According to PET-OMat-S (machine-learned potential), NbFePb2O6 [P4/mmm] has a V/N of 13.3 A^3/atom.
According to DFT-PBEsol, In4P2AsSb [I-4] has a bulk modulus of 56 GPa.
According to HISS, TiRu [P4/mmm] has a DOS within ~0.4 eV of EF of 0.138 states/eV per atom.
According to optB88-vdW, ZnCdGeO4 [Imma] has a theoretical VBM–CBM gap of 0.67 eV.
At the DFT-PBEsol level, Cu4NiIr [P4/mmm] shows a resistivity ρ at 300 K of 9.3 μΩ·cm.
At the DFT-r2SCAN level, ordered Hf0.75Ti0.25N [Pmmm] shows a λe-ph of 0.968 and an electronic mean free path ℓ at 300 K of 3.354 nm.
According to DFT-r2SCAN, cubic rhenium(VI) oxide (+1.5% uniaxial strain along [111]) has a cell parameter a of 3.752 Å, a density of 7.366 g/cm³, an average distance from each atom to its closest neighbor of 1.876 Å, a shortest bond length from Re to its first coordination sphere of 1.876 Å, a maximum first-shell bond length around rhenium of 1.876 Å and a mean strain normal to the load axis of -0.554 %. In the lab, unstrained ReO3 (Pm-3m) shows a density of 7.43 g/cm³. In the lab, unstrained ReO3 (cubic ReO3 type, Pm-3m) shows a = 3.75 Å (approximate value).
According to PET-MAD-S 1.6 (machine-learned potential), AgMgI3 [R-3] has a bulk modulus of 14 GPa.
According to PBEsol+U, HgCd2S2Se [Imm2] has a V/N of 26.2 A^3/atom.
According to PBEsol+DMFT, WMn2 [I4/mmm] has a largest persistent d-electron local moment in the paramagnet of 1.814 Bohr magnetons, a maximum short-time (τ = 0) d-shell moment of 2.622 Bohr magnetons and a quasiparticle mass enhancement factor m*/mb of 3.951.
At the DFT-r2SCAN level, ordered Ga0.75Al0.25P0.75As0.25 [Amm2] (remark: without LO-TO splitting) shows a top zone-centre optical mode of 438 cm⁻¹.
At the PET-OMat-S (machine-learned potential) level, VNbLa2O8 [I-4m2] shows a VRH shear modulus G of 34.35 GPa, a Hill Young's modulus EH of 92.93 GPa, a maximum zone-centre phonon frequency ω_max of the modelled cell of 851.6 cm⁻¹, an energy relative to the composition-weighted average of LaVO4 and LaNbO4 in their I41/amd forms of 1.894 meV per atom, a νH of 0.353 and a longitudinal sound speed in the polycrystalline material of 5.680 km s⁻¹.
At the DFT-HSE06 level, Al2ZnAgLa [I-4m2] shows a formation energy per atom of -0.43 eV atom⁻¹.
According to DFT-PBEsol, Zn3Ru2CuTi6 [Cmmm] has a V/N of 14.5 A^3/atom.
According to DFT-PBEsol, ordered Ga0.75Al0.25P0.5As0.5 [P3m1] (+0.8% uniaxial strain along [1-100]) has a V/N of 21.5 A^3/atom.
At the DD-RSH-CAM level, N2H8AtCl [F-43m] shows a theoretical VBM–CBM gap of 5.98 eV.
At the PBEsol+D3(BJ) level, BaS3 [Aea2] (+1.2% uniaxial strain along [010]) shows a theoretical VBM–CBM gap of 0.96 eV. In experiments on BaS3 (P-421m), the band gap is 2.51 eV (nanostructure, diffuse reflectance).
At the DFT-PBEsol level, In2ScAsS3 [Cm] (remark: doubtful) shows a static dielectric constant κ of 11.4.
According to DFT-r2SCAN, SnHfCd2O6 [R3] (+3% biaxial strain in the (0001) plane) has a V/N of 12.9 A^3/atom.
At the PET-MAD-S 1.6+D3(BJ) (machine-learned potential) level, BaVBiO6 [P312] shows a V/N of 15.5 A^3/atom.
According to MACE-MPA-0 (machine-learned potential), Sr2IrAuC [P4/mmm] has a formation energy per atom of -0.42 eV atom⁻¹.
According to HISS, MgSr2Al7 [P-4m2] (remark: doubtful) has a DOS within ~0.2 eV of EF of 0.212 states/eV per atom.
According to DFT-PBEsol, AlNi2 [Cmc21] (at 5 GPa) has a V/N of 11.3 A^3/atom.
According to HSEsol, ZnLaSi [P-6m2] has a V/N of 22.1 A^3/atom.
At the DFT-r2SCAN level, Cd3Be3Se4Te2 [P3m1] shows a minimum optical phonon frequency ω_min at the Γ point (imaginary modes negative) of 25.98 cm⁻¹.
At the PET-MAD-S 1.6 (machine-learned potential) level, NbSc4Te4 [C2/m] (remark: without LO-TO splitting) shows a top zone-centre optical mode of 241 cm⁻¹.
According to SevenNet-l3i5 (machine-learned potential), ordered Cs1.5Rb0.5AuP [Pm] has a V/N of 36.1 A^3/atom.
According to MACE-MPA-0 (machine-learned potential), AlSn3Cu2 [Fmm2] (-1.2% uniaxial strain along [010]) (remark: without LO-TO splitting) has a top zone-centre optical mode of 146 cm⁻¹.
According to PET-MAD-S 1.6 (machine-learned potential), BaCd2AgGe [I4mm] (remark: without LO-TO splitting) has a top zone-centre optical mode of 168 cm⁻¹.
According to LDA (VWN), 3C-barium ruthenium trioxide (remark: doubtful) has a net magnetic moment μ of 0.12 μ_B/atom. In the lab, BaRuO3 (Pm-3m) shows a saturation moment per atom of 0.16 μB (3C cubic perovskite).
At the DFT-HSE06 level, WPt2Cu [P4/mmm] (+1.5% biaxial strain in the (100) plane) shows a theoretical VBM–CBM gap of 0.00 eV.
According to DFT-r2SCAN, magnesia (MgO) [P63mc] (on the lattice of ZnO) (remark: without LO-TO splitting) has a top zone-centre optical mode of 712 cm⁻¹. When unstrained MgO (rocksalt, Fm-3m) is measured, the highest zone-centre phonon is 401 cm⁻¹ (powder, IR absorption).